## Al2Ge2O7 (space group C2/m), pressure: 9 GPa
DFT (r2SCAN) results
cell volume per atom: 10.2 Å3/atom
measured: Al2Ge2O7 (C2/c) at ambient pressure: volume = 11.39 Å³/atom (diffraction)

## VTa3B4 (space group Pmm2)
MACE-MPA-0 (machine-learned potential) results
bulk modulus B_0: 319 GPa

## VTe2 (space group Pnnm)
PET-OMat-S (machine-learned potential) results
remark: not the ground state
E_form: -0.29 eV/atom

## alpha-Mg2V2O7, uniaxial strain ε = -3% along [010]
hybrid DFT (HSE06) results
computed lowest direct bandgap: 4.943 eV
strain energy: 4.762 meV per atom
uniaxial stress (tension positive): -4.311 GPa

## LuNi2Ge2 (space group I4/mmm)
mBEEF results
cell volume per atom: 15.1 Å3/atom

## Fe2NiSn (space group P4/mmm)
hybrid DFT (HSE06) results
cell volume per atom: 14.1 Å3/atom

## Mg6BiSbN (space group F-43m), +3% biaxial strain in the (001) plane
PET-OMat-S (machine-learned potential) results
strain energy: 4.127 meV per atom
avg. in-plane stress (+ = tension): 1.022 GPa

## MnPtPdSn (space group F-43m), pressure: 4 GPa
DFT (r2SCAN) results
electronic density of states near the Fermi level (within about 0.2 eV): 0.368 states/eV per atom
average Fermi velocity: 8.329 10⁵ m/s
spin polarization near E_F: -9.52 %
maximum local spin moment: 4.067 μB

## PdPtNi4B2 (space group Amm2), (001) biaxial strain, ε = +1.6%
hybrid DFT (HSE06) results
remark: doubtful: it relaxed to a cell whose proportions differ from the given one's by over 8%
computed energy band gap: 0.00 eV

## Au4In3Sn3 (space group P2/c)
DFT (PBEsol) results
cell volume per atom: 23.3 Å3/atom

## MoN (space group P63/mmc)
SevenNet-0 (machine-learned potential) results
elastic stiffness constant C44: 115.2 GPa
ν_VRH: 0.346
speed of sound (longitudinal, polycrystalline): 7.504 km/s
S-wave velocity of the polycrystalline material: 3.643 km/s
Debye temperature from elastic wave velocities: 561.5 K

## C2H7N3O2 (space group P-1), (010) biaxial strain, ε = -2.4%
rVV10 results
m_e*: 3.43 m_e